First-principles data

## CdZn₂SeTe₂ (P2), ε_[010] = +2.4%, uniaxial
Stillinger-Weber (force field) results
remark: doubtful: it relaxed to a cell whose proportions differ from the given one's by over 8%
volume per atom: 26 Å³ per atom

## HfNb₃Se₆ (R3̄)
mTASK results
hole effective mass m_h* harmonically averaged over directions: 3.740 m_0

## In2SbP (Cm)
r2SCAN results
density ρ: 5.252 g/cm^3
average distance from each atom to its closest neighbor: 2.641 angstrom
cell parameter a: 16.29 angstrom
cell parameter along the b axis: 4.398 angstrom
c: 7.611 angstrom
conventional-cell β: 117.5 deg

## HfNb₅ (C2/m), same cell size and shape as TiNb₅
HLE17 results
calculated bandgap energy: 0.0 eV

## CaBiS2Br (C2/m)
r2SCAN+rVV10 results
remark: doubtful: it includes the strain energy of another functional's geometry
heat of formation: -1.5 eV/atom

## Ca₂BiNbO₆ (R3̄)
SCAN results
hole effective mass m_h* harmonically averaged over directions: 0.517 m_0

## RhGaS (Pmn21)
r2SCAN results
density ρ: 6.981 g/cm^3
average distance from each atom to its closest neighbor: 2.344 angstrom
cell parameter a: 2.923 angstrom
cell parameter along the b axis: 5.418 angstrom
c: 6.150 angstrom
⟨d_NN⟩ (Rh site, 8-fold coordination): 2.566 angstrom

## BaZrV₂O₈ (P3̄m1)
PET-OMat-S (machine-learned potential) results
remark: without LO-TO splitting
highest phonon wavenumber at q = 0 (without LO–TO splitting): 944 cm-1

## Hf₃Nb₅Ru₄ (I4/mmm), ε_[001] = +1%, uniaxial
SevenNet-l3i5 (machine-learned potential) results
frequency of the lowest Γ-point optical mode (negative values denote imaginary frequencies): -38.81 cm-1

## Cs₂LiAg₃F₆ (C2)
r2SCAN results
calculated bandgap energy: 1.9 eV

## RhNi₂AgAl₄ (P4/mmm)
PBEsol results
heat of formation: -0.6 eV/atom

## ZrGaTl₂ (I4/mmm)
r2SCAN results
density of electronic states g(E) within roughly 0.2 eV on either side of the Fermi level: 0.301 states/eV per atom
Fermi-surface average of v_F: 7.706 10⁵ m/s

## Na₂AlGaTe₄ (I4̄2m)
vdW-DF-C09 results
remark: without LO-TO splitting
highest phonon wavenumber at q = 0 (without LO–TO splitting): 318 cm-1

## Cd₃HgS₂Te₂ (P3m1), ε_[0001] = +1%, uniaxial
LDA results
strain energy per atom: 0.566 meV/atom
uniaxial stress σ (positive in tension): 0.645 GPa

## SnMoSe₄ (Cm)
optPBE-vdW results
volume per atom: 25 Å³ per atom

## Bi₃SbSe₂Te₄ (R3m), ε_[11̄00] = -1.5%, uniaxial
r2SCAN+D3(BJ) results
calculated bandgap energy: 0.7 eV

## Sc₅FeS₆ (P3̄1m)
PBEsol results
remark: not the ground state
density ρ: 3.908 g/cm^3
average distance from each atom to its closest neighbor: 2.540 angstrom
cell parameter a: 6.073 angstrom
c: 6.291 angstrom
⟨d_NN⟩ (S site, 6-fold coordination): 2.564 angstrom

## PbTiO₃ (lead(II) titanate) (P2₁/m)
r2SCAN results
Hill shear modulus: 35.05 GPa
Young's modulus (Voigt–Reuss–Hill average): 86.39 GPa
Poisson's ratio (Hill): 0.232
longitudinal sound velocity v_l (polycrystalline): 3.912 km s⁻¹
transverse acoustic velocity v_T in polycrystalline form: 2.310 km s⁻¹
observed: PbTiO3 (P4mm): Young's modulus = 81 GPa (298 K); PbTiO3 (phase not stated): Poisson's ratio = 0.2 (approximate, ceramic with PbTiO3 main phase)

## ZrSn₃S₆Te₂ (P3m1)
r2SCAN+D3(BJ)+SOC results
volume per atom: 25 Å³ per atom

## RhIn₂ (Fm3̄m)
r2SCAN results
incompressibility: 107 GPa

## Nb₄WCN₄ (P6̄m2)
PBEsol results
remark: without LO-TO splitting
highest phonon wavenumber at q = 0 (without LO–TO splitting): 690 cm-1

## omega-phase titanium, ε_[0001] = -0.75%, uniaxial
PET-MAD-S 1.6 (machine-learned potential) results
volume per atom: 17 Å³ per atom
observed: unstrained Ti (P63/mmc): volume = 17.66 Å³/atom (diffraction)

## CdHgZn2Te4 (Cm), +2% uniaxial strain along [100]
PET-OMat-S (machine-learned potential) results
volume per atom: 33 Å³ per atom

## Sn₅SSe₄ (I4/mmm)
r2SCAN results
remark: without LO-TO splitting
highest phonon wavenumber at q = 0 (without LO–TO splitting): 174 cm-1

## ZnHgS₂ (Pmn2₁), biaxially strained by +1.5% in the (001) plane, cell otherwise fixed
HSE06 results
calculated E_g (direct): 1.445 eV

## wurtzite cadmium(II) selenide (P6₃mc), ε_[11̄00] = +1%, uniaxial
HSE06 results
calculated bandgap energy: 1.5 eV
observed: unstrained CdSe (P63mc): band gap = 1.74 eV (300 K)

## CdIn₂SiO₆ (R3)
MACE-MPA-0 (machine-learned potential) results
volume per atom: 12 Å³ per atom

## ZrTiN2 (P4/mmm)
RPA@r2SCAN results
total-energy difference E − E_P6̄m2: -80.89 meV/atom

## Bi₂AsS (R3̄m)
PET-MAD-S 1.6 (machine-learned potential) results
remark: doubtful: it relaxed to a cell whose proportions differ from the given one's by over 8%; without LO-TO splitting
highest phonon wavenumber at q = 0 (without LO–TO splitting): 188 cm-1

## Pb₂VO₄ (I4/mmm)
r2SCAN results
frequency of the lowest Γ-point optical mode (negative values denote imaginary frequencies): -70.83 cm-1

## ZrRu3Si2 (P6/mmm)
HSE06 results
density of electronic states g(E) within roughly 0.2 eV on either side of the Fermi level: 0.458 states/eV per atom
Hill shear modulus: 118.1 GPa
Young's modulus (Voigt–Reuss–Hill average): 303.5 GPa
C11: 367.3 GPa
C12: 132.7 GPa
C13: 181.7 GPa

## Cs₃SeO₄H (P4̄3m)
PBEsol results
calculated E_g (direct): 2.182 eV